Calculations on rhombohedral NaMoO2 (space group R-3m, #166) (biaxially strained by +1.2% in the (0001) plane) with GGA-PBEsol yield a density of states within about 0.2 eV of the Fermi level of 0.282 states/eV per atom, a mean Fermi velocity of 6.158 10⁵ m/s, an energy relative to the unstrained cell of 3.148 meV/atom and a mean in-plane stress, positive in tension of 4.316 GPa.
With r2SCAN+rVV10, we obtain for monoclinic TaNbAl6 (space group C2/m, #12) (C2/m configuration, 83% heteroatomic pairs) (remark: doubtful: it includes the strain energy of another functional's geometry) an energy relative to the C2/m order with 50% unlike pairs of -0.219 meV/atom.
Calculations on a sheet of TiSe2 with r²SCAN yield a work function of 5.4 eV.
Calculations on TaOs2Al (space group Fm-3m) (on the lattice of VOs2Al) with GGA-PBE yield a lowest optical phonon at the zone centre (negative if imaginary) of 195.9 cm⁻¹.
With PBE+U, we obtain for orthorhombic Ag2CdFeF7 (space group Imma, #74) a magnetic moment of 0.0 μB per atom.
With PET-MAD-S 1.6 (machine-learned potential), we obtain for CsCl-type MgPd (space group Pm-3m, #221) a bulk modulus of 92 GPa.
With r²SCAN, we obtain for monoclinic Mg4TeSeS2 (space group Cm, #8) a volume of 26 Å³ per atom.
With revPBE, we obtain for wurtzite MgTe (space group P6_3mc, #186) a volume of 35 Å³ per atom. As measured, MgTe (P63mc) has a volume of 33.00 Å³/atom (diffraction).
With PET-OMat-S (machine-learned potential), we obtain for cubic GaAl3N4 (space group P-43m, #215) a volume of 11 Å³ per atom.
Calculations on monoclinic HfNbGe2Si2 (space group C2, #5) (+0.5% [010] uniaxial strain) with GGA-PBE yield a longest distance from Hf to its first shell of neighbours of 3.365 Å and a mean transverse strain of -0.055 %.
With HSE06@PBE, we obtain for hexagonal GaBNP (space group P-6m2, #187) (+0.8% [11-20] uniaxial strain) a theoretical band gap of 0.6 eV.
Calculations on CaCoO2 (space group P4/mmm) (+0.8% uniaxial strain along [100]) with SevenNet-l3i5 (machine-learned potential) yield a volume of 12 Å³ per atom.
Calculations on trigonal Co2Rh (space group P-3m1, #164) with GGA-PBE yield a theoretical band gap of 0.0 eV.
Calculations on tetragonal Pt4CuAl10 (space group I4/mmm, #139) (-2.4% [110] uniaxial strain) with GGA-PBE yield a mean transverse strain of 0.873 %.
Calculations on trigonal GaAlP2 (space group P3m1, #156) (P3m1 configuration, 38% heteroatomic pairs) with PBE+D3(BJ) (remark: doubtful: it includes the strain energy of another functional's geometry) yield a formation energy of -0.5 eV per atom.
With DFT-LDA, we obtain for trigonal ZrSn3S3Se5 (space group P3m1, #156) (remark: doubtful: the gap is so narrow that the bands may be inverted) an electron effective mass of 0.40 electron masses.
Calculations on monoclinic ScInO3 (space group C2/m, #12) with GGA-PBEsol yield a formation energy of -2.6 eV per atom.
With PW91, we obtain for TaNb2C3 (space group Immm) (-2% biaxial strain in the (001) plane) a density of states within about 0.2 eV of the Fermi level of 0.331 states/eV per atom, an energy relative to the unstrained cell of 18.59 meV/atom and a mean in-plane stress, positive in tension of -13.65 GPa.
Calculations on monoclinic Hf3SiO8 (space group P2/m, #10) (at 3 GPa) with GGA-PBEsol yield a hole mass (harmonic mean over directions) of 1.862 m_e.
With MACE-MPA-0 (machine-learned potential), we obtain for trigonal TaNbN2 (space group P-3m1, #164) (applied [1-100]–[0001] shear of +2.25%) an energy relative to the unstrained cell of 2.706 meV/atom and a shear stress of 3.562 GPa.
Calculations on orthorhombic SnSi7 (space group Pmm2, #25) (at 2 GPa) with GW (G0W0@PBE) (remark: doubtful: the step to a band edge, which was taken from another method's bands, may not hold here) yield a theoretical band gap of 0.7 eV.
With GGA-PBEsol, we obtain for Ga3AlN2P2 (space group Cm) (+0.75% shear strain between [010] and [100]) a mean distance to the nearest neighbour of 2.046 Å, a shortest distance from N to its first shell of neighbours of 1.877 Å and a longest distance from N to its first shell of neighbours of 2.109 Å.
Calculations on Fe7Co (space group Cmmm) with MACE-MPA-0 (machine-learned potential) yield a shear modulus (Hill average) of 101.5 GPa, a Young's modulus (Hill average) of 262.5 GPa, a Poisson's ratio (Hill average) of 0.293, a longitudinal speed of sound in a polycrystal of 6.632 km/s, a transverse speed of sound in a polycrystal of 3.585 km/s and an elastic Debye temperature of 522.8 K.
With GGA-PBEsol, we obtain for rhombohedral PbCdSSe (space group R3m, #160) an elastic Debye temperature of 215.2 K.